ordered In0.6Al0.4P0.6As0.4 in R3m, #160, P = 3 GPa by MS0 -> theoretical direct gap Eg,dir 1.299 eV
magnesium telluride in R3m, #160, -0.5% biaxial strain parallel to (0001) by r2SCAN meta-GGA -> theoretical direct gap Eg,dir 3.148 eV [measured: unstrained MgTe (F-43m): band gap 3.5 eV (quoted in the Experimental column of Table 1)]
KTlInTaSe4 in I222, #23 by HSE06 hybrid DFT -> theoretical direct gap Eg,dir 2.674 eV
CaC4Se4 in I41/amd, #141 by HSE06 hybrid DFT -> theoretical direct gap Eg,dir 1.751 eV
tin(II) bromide in C2/m, #12, +1.5% [100] uniaxial strain by mBEEF -> theoretical direct gap Eg,dir 2.492 eV [measured: unstrained SnBr2 (Pnma): band gap 3.4 eV (powder, 300 K, diffuse reflectance)]
MgHg2Se2Te in Imm2, #44 by HSE06 hybrid DFT -> theoretical direct gap Eg,dir 0.833 eV
NaAgF6 in R-3, #148, +1% [1-100] uniaxial strain by r2SCAN meta-GGA -> theoretical direct gap Eg,dir 2.070 eV
SrMg2Bi2 in I4/mmm, +1% biaxial strain in the (001) plane by HSE06 hybrid DFT -> theoretical direct gap Eg,dir 0.416 eV, strain-induced change in total energy 1.494 meV per atom, ⟨σ∥⟩ (tension positive) 0.757 GPa
CdZn5Se6 in P3m1, #156, lattice fixed to that of MgZn5Se6 by PBE0 -> theoretical direct gap Eg,dir 2.727 eV [measured: unstrained CdZn5Se6 (alloy, F-43m): band gap 2.43 eV (295 K, free-exciton photoluminescence)]
SrGaScS4 in P4/nbm, #125, lattice fixed to that of SrGaAlS4 by r2SCAN0 -> theoretical direct gap Eg,dir 5.070 eV
InGa3Al2Sb6 in Pmm2 by DD-r2SCANH -> theoretical direct gap Eg,dir 0.886 eV
Sr4HfPbO8 in P2/m, #10, +6.75% shear deformation between [001] and [010] by MS-B86bl -> theoretical direct gap Eg,dir 2.017 eV
LiBiF4 in I41/amd, #141 by HSE12s -> theoretical direct gap Eg,dir 6.492 eV, hole conductivity effective mass (directional harmonic mean) 3.125 m_0
ZrGeO4 in Cmmm, +3% biaxial strain in the (001) plane, other dimensions held by HSE06 hybrid DFT -> theoretical direct gap Eg,dir 2.856 eV
ordered Hg0.4Zn0.6S in R3m, #160, -1% [11-20] uniaxial strain by r2SCAN meta-GGA -> theoretical direct gap Eg,dir 0.920 eV
YAgTe2 in P-421m by DFT-LDA -> theoretical direct gap Eg,dir 0.758 eV
Tl3NbO4 in Imm2, #44 by HSE06 hybrid DFT -> theoretical direct gap Eg,dir 3.837 eV
tetradymite (Te2Bi2S) by HISS+SOC -> theoretical direct gap Eg,dir 0.180 eV [measured: band gap 0.22 eV (polycrystal, from the Seebeck coefficient against temperature)]
ZnTe in P6422, +2.25% shear strain between [0001] and [1-100] by r2SCANh -> theoretical direct gap Eg,dir 1.555 eV, strain-induced change in total energy 1.327 meV per atom, τ_shear 0.730 GPa [measured: unstrained ZnTe (cubic, F-43m): band gap 2.25 eV (300 K)]
Na2InBiIBr5 in P1, #1 by DD-r2SCANH+SOC -> theoretical direct gap Eg,dir 2.111 eV
SrClI in P3m1, #156 by r2SCAN+rVV10 -> theoretical direct gap Eg,dir 4.674 eV
RhAsSe in P213, -1.5% biaxial strain in the (111) plane by r2SCAN meta-GGA -> theoretical direct gap Eg,dir 1.490 eV
ordered CaAs0.25P2.75 in P1, #1 by DSH -> theoretical direct gap Eg,dir 2.126 eV
ordered Sr2AuAs0.5P0.5 in P2/m, #10, lattice fixed to that of Ba4Au2AsP by HSE06 hybrid DFT -> theoretical direct gap Eg,dir 1.246 eV
Ba2LuPO6 in Fm-3m, #225, lattice fixed to that of Ba2LuSbO6 by DFT (PBEsol) -> theoretical direct gap Eg,dir 2.744 eV
RbGeSbBr6 in P312, #149 by DD-PBE0 -> theoretical direct gap Eg,dir 4.238 eV
SrCuSeF in P4/nmm, #129, +2% [110] uniaxial strain, lateral dimensions fixed by HSE06 hybrid DFT -> theoretical direct gap Eg,dir 2.320 eV, strain-induced change in total energy 2.134 meV per atom, uniaxial stress (+ tensile, − compressive) 1.809 GPa [measured: SrCuSeF (P4/nmm): band gap 2.8 eV (film, UV-vis-NIR optical transmission)]
chlorine monofluoride in P21/c, #14, P = 4.5 GPa by DD-r2SCANH -> theoretical direct gap Eg,dir 5.398 eV
Ba3In4O9 in R-3, #148 by HSE06 hybrid DFT -> theoretical direct gap Eg,dir 3.085 eV
HgYOSe in C2, #5 by HSE06 hybrid DFT -> theoretical direct gap Eg,dir 2.531 eV
BiSbTe5 in Cm, #8, -3% [010] uniaxial strain, lateral dimensions fixed by DD-r2SCANH -> theoretical direct gap Eg,dir 0.902 eV
KSbTe2 in R-3m, #166 by PBEsol+D3 -> theoretical direct gap Eg,dir 1.135 eV